{"formula": "cubic SrHfO3", "sg": "Pm-3m", "xc": "DFT-r2SCAN", "remark": "without LO-TO splitting", "ω_max(Γ) [cm-1]": 594}
{"formula": "CrCuTe2", "sg": "P-4m2", "xc": "DFT-PBEsol", "theoretical electronic band gap [eV]": 0.00}
{"formula": "Al2GaP3", "sg": "P3m1", "xc": "DFT (LDA)", "single-crystal elastic constant C33 [GPa]": 177.6, "single-crystal elastic constant C44 [GPa]": 45.31, "isotropic Poisson ratio (VRH)": 0.258, "empirical-model Hv [GPa]": 7.770, "polycrystalline longitudinal sound velocity [km/s]": 7.239, "polycrystalline transverse sound velocity [km/s]": 4.134}
{"formula": "O8Sn3Ti", "sg": "I-42m", "xc": "LAK", "volume [Å^3/atom]": 11.2}
{"formula": "CaZnO2", "sg": "R-3m", "xc": "DFT-PBE", "remark": "doubtful: it includes the strain energy of another functional's geometry", "ΔE (vs. I41/amd phase) [meV/atom]": 21.64}
{"formula": "AlAs4GaIn2", "sg": "Pm", "case": "(100)-plane biaxial strain: -3%", "xc": "DFT-PBE", "energy difference ΔE with respect to the unstrained lattice [meV/atom]": 20.08, "average in-plane stress (tensile positive) [GPa]": -4.107}
{"formula": "AlCl3", "sg": "C2/m", "case": "-1% biaxial strain in the (001) plane", "xc": "PBE+D3(BJ)", "volume [Å^3/atom]": 21.9, "lab value": "unstrained AlCl3 (C2/m): volume = 22.09 Å³/atom (diffraction)"}
{"formula": "Cu2NiTi", "sg": "F-43m", "xc": "DFT-PBEsol", "volume [Å^3/atom]": 12.1}